[evGW0@PBEsol] PbSnO3 [R-3]: calculated E_gap = 4.54 eV; vs experiment: PbSnO3 (Fd-3m): band gap 2.8 eV (powder, UV-vis diffuse reflectance)
[HSE06] Rb2SnCl2I4 [C2/m]: calculated E_gap = 1.73 eV
[HSE06] In2Al5P3As4 [R3m]: calculated E_gap = 1.48 eV
[HSEsol] NbAu4 [I4/m], -2.4% uniaxial strain along [001]: calculated E_gap = 0.00 eV
[WC] KHI2 [No. 140], (001)-plane biaxial strain: +1.5%: calculated E_gap = 3.70 eV
[WC] scheelite-type ScVO4 [I41/a], +1.5% biaxial strain in the (001) plane, other dimensions held: calculated E_gap = 2.31 eV; vs experiment: unstrained ScVO4 (I41/amd): optical gap 3.49 eV (77 K, lowest band of the luminescence excitation spectrum)
[SG4] TaAl [P-6m2]: calculated E_gap = 0.00 eV; vs experiment: TaAl (phase not stated): band gap 0 eV (metallic, no gap)
[HSE06] AlZn3Sc2 [No. 8]: calculated E_gap = 0.00 eV
[PBE0] wurtzite MgSe [P63mc]: calculated E_gap = 4.28 eV; vs experiment: MgSe (zinc blende, F-43m): band gap 4.05 eV (300 K)
[HSE06] Cd2La [No. 227]: calculated E_gap = 0.00 eV
[r2SCAN] Cr3Ta4 [No. 191], +3.6% [0001] uniaxial strain, lateral dimensions fixed: calculated E_gap = 0.00 eV
[r2SCAN] ZrTl2Br6 [No. 12]: calculated E_gap = 2.90 eV
[GW (G0W0 from r2SCAN)] titanium(IV) oxide [No. 227]: calculated E_gap = 5.76 eV; vs experiment: TiO2 (phase not stated): band gap 3.0 eV (bulk)
[RS-DDH] ZnO [P3m1]: calculated E_gap = 2.82 eV; vs experiment: ZnO (P63mc): band gap 3.37 eV (powder, 10 K, photoluminescence)
[HSE06] Cr2Rh [Fd-3m]: calculated E_gap = 0.00 eV
[vdW-DF-cx] ordered AlAs0.25Sb0.75 [No. 121]: calculated E_gap = 1.04 eV